When the Ru-Ag compound Ru2Ag (No. 155) is calculated with r2SCAN, the average volume per atom is 14.6 A^3/atom.
When InBNP (No. 156) (at 2.5 gigapascals) is calculated with PBEsol0, the calculated direct band gap is 1.467 eV.
We ran GLLB-SC on Zn3Ga2Se6 (zinc gallium selenide) (No. 146) ([0001] axis strained uniaxially by -1%) and found that its calculated E_gap is 2.30 eV.
When Mg2Zn3STe4 (R3m) is calculated with LDA, the average volume per atom is 28.0 A^3/atom.
When the Ti-Rh-Cu compound Ti4RhCu (No. 65) is calculated with PBEsol, the bulk modulus B0 is 157 GPa.
We ran rev-vdW-DF2 on YPtGe (P63mc) and found that its average volume per atom is 19.9 A^3/atom.
When Mn2RhB2 (Cmmm) is calculated with LDA, the total magnetic moment per atom is 1.01 μ_B/atom.
When Al5N2P2Sb (R3m) (+1.5% uniaxial strain along [11-20]) is calculated with HSE06, the average volume per atom is 17.4 A^3/atom.
As measured, TiO2 (C2/m) has a highest zone-centre phonon of 857 cm⁻¹ (nanostructure, Raman spectroscopy). When TiO2(B) (No. 12) ([001] axis strained uniaxially by +1.5%) is calculated with PBEsol (remark: without LO-TO splitting), the maximum zone-center phonon frequency (no LO-TO splitting) is 825 1/cm.
We ran LDA on CdB2GeO6 (R-3) and found that its calculated direct band gap is 4.043 eV.
When Ta2MoIr (P4/mmm) is calculated with optB88-vdW (remark: doubtful: it includes the strain energy of another functional's geometry), the E_form is -0.39 eV/atom.
When BaSrF4 (barium strontium fluoride) (No. 123) is calculated with PBEsol, the volumetric mass density is 4.742 g/cc, the average nearest-neighbor distance ⟨dNN⟩ is 2.546 Å, the cell parameter a is 4.196 Å, the unit-cell parameter c is 5.986 Å and the average distance from the Sr site to its 8 nearest neighbors is 2.531 Å.